We ran GGA-PBEsol on PdSeO<sub>4</sub> (space group C2/c) and found that its unit-cell edge length a is 7.814 Å, its b-axis lattice constant is 6.409 Å, its length of lattice vector c is 7.666 Å, its mass per unit volume is 4.366 g/cm^3, its mean nearest-neighbor separation is 1.742 Å and its conventional unit-cell parameter β is 98.79 deg. In the lab, it shows a = 8.171, b = 5.286, c = 8.115 Å (single crystal, single-crystal X-ray diffraction, on the paper's own axes).

We ran DFT-LDA on HgFe<sub>3</sub>C (space group Pm-3m) (remark: doubtful) and found that its enthalpy of formation is 0.1 eV atom⁻¹.

We ran GGA-PBE on TiPbO<sub>3</sub> (space group Amm2) and found that its volume is 13 Å³ per atom. Measurements on TiPbO3 (P4mm) find a volume of 12.67 Å³/atom (158 K, diffraction).

We ran r2SCAN meta-GGA on AlGa<sub>2</sub>InO<sub>6</sub> (space group R3) and found that its lowest zone-centre optic mode frequency (negative when imaginary) is 153.6 cm⁻¹.

When K2GeBr6 (space group P4/mnc) is calculated with PBE+D3(BJ) (remark: doubtful), the direction-averaged hole mass m<sub>h</sub> (harmonic mean) is 1.193 m_e.

We ran DFT-LDA on GaB<sub>2</sub>N<sub>2</sub>P (space group P3m1) (at 5 gigapascals) and found that its direction-averaged hole mass m<sub>h</sub> (harmonic mean) is 0.376 m_e.

We ran DFT-LDA on AlIn<sub>2</sub>Sb<sub>3</sub> (space group I-4m2) (remark: doubtful: the gap is so narrow that the bands may be inverted) and found that its direction-averaged hole mass m<sub>h</sub> (harmonic mean) is 0.052 m_e.

When Ni<sub>2</sub>Pt<sub>3</sub>Co<sub>2</sub>Ru (space group P4mm) is calculated with RPBE, the density of states N(E) averaged over approximately E<sub>F</sub> ± 0.2 eV is 1.316 states/eV per atom, the spin polarization near the Fermi level is -39.32 % and the largest atomic spin magnetic moment is 1.946 μ_B.

When Hf<sub>2</sub>Se<sub>3</sub>Te (space group P-3m1) (ordered, space group P-3m1, 25% unlike pairs) is calculated with r2SCAN+rVV10 (remark: doubtful: it includes the strain energy of another functional's geometry), the E − E(P3m1 order, 25% unlike pairs) is -0.030 meV per atom.

We ran GGA-PBEsol on Al<sub>2</sub>In<sub>3</sub>N<sub>4</sub>Sb (space group Cm) and found that its volume is 16 Å³ per atom.

When Sc<sub>2</sub>Cd<sub>3</sub>O<sub>6</sub> (space group R3m) is calculated with DFT-LDA, the calculated min. direct gap is 0.987 eV.

When TaBa<sub>2</sub>ScO<sub>6</sub> (space group P4/mmm) (ordered, space group P4/mmm, 67% unlike pairs) is calculated with MACE-MPA-0 (machine-learned potential), the S-wave velocity of the polycrystalline material is 3.654 km/s and the θ<sub>D</sub> from the mean sound velocity is 495.5 K.

We ran GGA-PBEsol on GaAl3N4 (space group C2/m) (+2% biaxial strain in the (001) plane) and found that its volume is 10 Å³ per atom.

We ran r2SCAN meta-GGA on GaIn<sub>3</sub>Te<sub>2</sub>Se<sub>2</sub> (space group F222) (ε_[001] = -1%, uniaxial) and found that its longest In–neighbour distance in the first coordination sphere is 3.519 Å and its mean transverse normal strain is 0.207 %.

We ran DFT-LDA on Sn<sub>2</sub>CSi<sub>5</sub> (space group Cmm2) (ε_[100] = -2%, uniaxial) and found that its volume is 20 Å³ per atom.

When Sc2O3 (space group R3m) (-2.4% uniaxial strain along [11-20]) is calculated with GGA-PBEsol, the direction-averaged hole mass m<sub>h</sub> (harmonic mean) is 0.963 m_e, the E<sub>strain</sub> is 3.272 meV per atom and the σ<sub>uniaxial</sub> (tensile > 0) is -3.591 GPa.

We ran GGA-PBEsol on Ti<sub>2</sub>ZrBa<sub>3</sub>O<sub>9</sub> (space group Cmm2) ((100) plane strained biaxially by -0.8%) and found that its effective mass of electrons is 0.60 m_e.

When tetragonal K2ZnH2Br2 (space group P4/mmm, tetragonal) is calculated with r2SCAN+D3(BJ), the enthalpy of formation is -0.9 eV atom⁻¹.

When TaInAs (space group C2) is calculated with PET-OMat-S (machine-learned potential), the lowest zone-centre optic mode frequency (negative when imaginary) is 49.98 cm⁻¹.

When antifluorite Be<sub>2</sub>C (ε_[110] = -1.5%, uniaxial) is calculated with GGA-PBEsol, the mass per unit volume is 2.512 g/cm^3, the mean nearest-neighbor separation is 1.850 Å, the minimum first-shell distance around C is 1.850 Å, the longest C–neighbour distance in the first coordination sphere is 1.873 Å and the mean transverse normal strain is 0.154 %. Measurements on unstrained Be2C (Fm-3m) find a density of 2.44 g/cm³ (given as specific gravity).

When HfSi4C5 (space group I-4) is calculated with GGA-PBEsol, the calculated min. direct gap is 1.903 eV.

When AlBNP (space group P3m1) (on the lattice of GaBNP) is calculated with HSE06 hybrid DFT, the calculated min. direct gap is 2.022 eV.

We ran PET-OMAD-S+D3(BJ) (machine-learned potential) on BiNaLi<sub>2</sub> (space group Fm-3m) (remark: without LO-TO splitting) and found that its maximum zone-center phonon frequency (no LO-TO splitting) is 305 cm⁻¹.

When AgSe3 (space group Im-3m) is calculated with GGA-PBE, the lowest zone-centre optic mode frequency (negative when imaginary) is 80.34 cm⁻¹.